Crystal & Symmetry & Case & observed & Theory & Remark & Volume per atom [Å3/atom] \\
\hline
NiTi austenite & - & - & NiTi (P21/m): volume 13.73 Å³/atom (diffraction) & DFT (PBEsol) & - & 13.1 \\
Mn2Fe2Pd3 & Imm2 & - & - & DFT (PBEsol) & doubtful & 12.7 \\
IrRhSn4 & P4/mmm & - & - & PET-OMat-S (machine-learned potential) & - & 22.1 \\
Cd$_3$S$_2$Se & P-4m2, No. 115 & - & - & PET-OMat-S+D3(BJ) (machine-learned potential) & - & 26.3 \\
BaAl2Ga2O7 & P63/m & at 4.5 GPa & - & HSEsol & - & 11.6 \\
CeSi & Pnma & -1.6% uniaxial strain along [010] & unstrained CeSi (Pnma): volume 24.42 Å³/atom (diffraction) & SevenNet-l3i5 (machine-learned potential) & - & 23.0 \\
KVCl6 & F-43m & -1% uniaxial strain along [111] & - & DFT (r2SCAN) & - & 28.1 \\
BaO$_9$Sr$_2$Ti$_3$ & P4/mmm, No. 123 & +1% biaxial strain in the (100) plane & - & MACE-MPA-0 (machine-learned potential) & - & 12.7 \\
Cr$_2$Hf$_3$Si$_4$Ti & Amm2, No. 38 & +1% uniaxial strain along [100] & - & DFT (PBEsol) & - & 15.3 \\
Ag$_5$As$_2$CuS$_8$ & C2, No. 5 & - & - & SevenNet-0 (machine-learned potential) & - & 22.5 \\
silicon(IV) selenide (SiSe$_2$) & P6$_3$/mmc, No. 194 & - & SiSe2 (Ibam): volume 28.25 Å³/atom (diffraction) & HSE06+D3(BJ) & doubtful: it relaxed to a cell whose proportions differ from the given one's by over 8% & 19.7 \\
Ag$_3$F$_3$O$_3$Se & R3, No. 146 & - & - & AM05 & - & 14.1 \\
TiNi5Cu2 & I4/mmm & +0.8% biaxial strain in the (001) plane & - & hybrid DFT (HSE06) & - & 11.3 \\
CdHg$_3$MgTe$_5$ & R3m, No. 160 & at 1.5 GPa & - & DFT (r2SCAN) & - & 33.9 \\
Sc4SbS2 & Cmcm & -4.5% biaxial strain in the (001) plane & - & DFT (PBEsol) & - & 18.9 \\
CrNb$_4$ & I4/m, No. 87 & - & - & DFT (PBEsol) & - & 16.2 \\
Pd$_3$Pt$_3$ScY$_5$ & Imm2, No. 44 & - & - & DFT (PBEsol) & - & 20.1 \\
C$_4$H$_3$N$_3$ & Pc, No. 7 & at 6 GPa & C4H3N3 (Pc) at ambient pressure: volume 10.74 Å³/atom (158 K, diffraction) & HSE06+D3(BJ) & - & 8.3 \\
AuCNO & Pm, No. 6 & - & - & rev-vdW-DF2 & - & 14.5 \\
Ag$_6$Cu$_2$In & Immm, No. 71 & - & - & SevenNet-l3i5 (machine-learned potential) & - & 17.2 \\
lanthanum iron oxide (LaFeO$_3$) & Imma, No. 74 & - & LaFeO3 (Pnma): volume 12.11 Å³/atom (diffraction) & PBEsol+U & - & 12.1 \\
K2BaMnV2O8 & P-3m1 & - & volume 15.02 Å³/atom (293 K, diffraction) & DFT (PBEsol) & - & 14.4 \\
InRhTa$_4$ & I422, No. 97 & - & - & HSE12s & - & 18.0 \\
AgInMg$_5$ & P4/mmm, No. 123 & - & - & HSEsol & - & 21.7 \\
CoIn$_3$Pt$_2$ & P-3m1, No. 164 & - & - & DFT (r2SCAN) & doubtful & 17.4 \\
Co$_4$Fe$_4$Ge$_3$Si & Pm, No. 6 & - & - & DFT (PBEsol) & - & 11.2 \\
AgNiPd$_4$Sn$_2$ & Pmmm, No. 47 & - & - & SevenNet-0 (machine-learned potential) & - & 16.4 \\
Fe$_{12}$Mn$_3$Ni & Pm-3m, No. 221 & - & - & SOGGA & - & 10.7 \\
AuCs$_2$H$_5$ & I4mm, No. 107 & -2% biaxial strain in the (001) plane & - & PBEsol+D4 & - & 21.0 \\
Br$_4$CuIn & C2/m, No. 12 & - & - & PBEsol+D3(BJ) & - & 24.7 \\
C40 vanadium disilicide & P6$_2$22, No. 180 & -0.5% biaxial strain in the (11-20) plane & unstrained VSi2 (P6422): volume 12.82 Å³/atom (diffraction) & MS-B86bl & - & 12.5 \\
Ta12Cu3Ni & I4/mmm & - & - & DFT (PBEsol) & - & 16.1 \\